Computed values

Within PET-MAD-S 1.6 (machine-learned potential), rhombohedral In3AlP4 (R3m, rhombohedral) (remark: without LO-TO splitting) is found to have a highest phonon wavenumber at q = 0 (without LO–TO splitting) of 436 1/cm. Within r²SCAN, cubic Au4Ca4Bi3Sb (P-43m, cubic) is found to have a cell volume per atom of 27.0 A^3/atom. tetragonal Sc2InY2N5 (I4mm, tetragonal) was studied in LDA (remark: doubtful: it includes the strain energy of another functional's geometry), where its ΔEf equals -1.75 eV/atom. Within HSE, Heusler MnPd2In (under 2.5 GPa) is found to have a calculated E_gap of 0.00 eV. Within HSE, cubic CsCdCl3 (Pm-3m, cubic) is found to have a calculated minimum vertical band gap of 3.439 eV. When CsCdCl3 (P63/mmc) is measured, the optical gap is 4.75 eV (optical absorption). Within r²SCAN+rVV10, SnSb2Te4 (R-3m) (-1.5% uniaxial strain along [1-100]) is found to have an E(ε) − E(0) of 1.316 meV atom⁻¹ and an applied uniaxial stress (σ > 0 for tension) of -0.848 GPa. α-cristobalite GeO2 (P4_12_12, tetragonal) (-1% biaxial strain parallel to (100)) was studied in revM06, where its calculated minimum vertical band gap equals 7.639 eV. Experiment gives unstrained GeO2 (rutile, P42/mnm) a band gap of 4.68 eV (10 K, optical absorption). rhombohedral YSc2AlN4 (R-3m, rhombohedral) was studied in HSE (remark: without LO-TO splitting), where its highest phonon wavenumber at q = 0 (without LO–TO splitting) equals 704 1/cm. tetragonal Ba2AgAu4Sb3 (P-4m2, tetragonal) was studied in PET-OMAD-S (machine-learned potential), where its cell volume per atom equals 25.2 A^3/atom. Within HSE, trigonal ZrNiCuAl (P-3m1, trigonal) is found to have a N(E) within ~0.2 eV of EF of 0.413 states/eV per atom. Ag5BiF8 (C2/m) was studied in GGA-PBEsol (remark: without LO-TO splitting), where its highest phonon wavenumber at q = 0 (without LO–TO splitting) equals 398 1/cm. monoclinic Sr2AuBiO6 (C2/m, monoclinic) (+1.6% biaxial strain parallel to (010)) was studied in GGA-PBEsol (remark: without LO-TO splitting), where its highest phonon wavenumber at q = 0 (without LO–TO splitting) equals 655 1/cm. Within HLE17, monoclinic SrHfNbVO8 (Cm, monoclinic) (remark: doubtful) is found to have an electron band mass of 1.91 m_e. Within SG4, trigonal SrMg5P4 (P-3m1, trigonal) is found to have an electron band mass of 0.44 m_e. Within PET-OMat-S (machine-learned potential), tetragonal Sc2NiAl (P4/mmm, tetragonal) is found to have a polycrystalline shear modulus in the Voigt-Reuss-Hill approximation of 43.76 GPa, a Hill-averaged Young's modulus of 112.6 GPa, an elastic tensor component C11 of 145.3 GPa, an elastic tensor component C12 of 53.82 GPa, an elastic tensor component C13 of 74.15 GPa and an elastic tensor component C33 of 100.3 GPa. monoclinic K3Br2ClF6 (C2/m, monoclinic) was studied in GGA-PBEsol, where its average distance between Cl and its 2 nearest neighbours equals 1.873 angstrom and its average distance between Br and its 2 nearest neighbours equals 1.977 angstrom. BaGeF6 (R-3m) was studied in PET-MAD-S 1.6 (machine-learned potential), where its ΔEf equals -3.40 eV/atom. tetragonal Zn4OTeS2 (P-42m, tetragonal) was studied in r²SCAN, where its calculated E_gap equals 0.41 eV. Within r²SCAN, Cs3RbCl4 (Cmmm) is found to have a static k value of 5.4. Within r²SCAN+rVV10, orthorhombic Y2InGa (Amm2, orthorhombic) (remark: doubtful) is found to have a Fermi-surface average of vF of 3.075 10⁵ m/s. LaPO3 (R3m) (on the lattice of LaAsO3) was studied in HSE, where its calculated E_gap equals 4.64 eV. Within GGA-PBEsol, trigonal Ga3AlN3P (P3m1, trigonal) is found to have an incompressibility of 146 GPa. Within MACE-MPA-0+D3(BJ) (machine-learned potential), rhombohedral Sr2TeBr2 (R-3m, rhombohedral) is found to have a lowest ω_opt(Γ) (< 0 if imaginary) of 54.06 1/cm. trigonal WMo3SSe7 (P3m1, trigonal) (under 6 GPa) was studied in HSE06+D3(BJ), where its calculated E_gap equals 0.68 eV.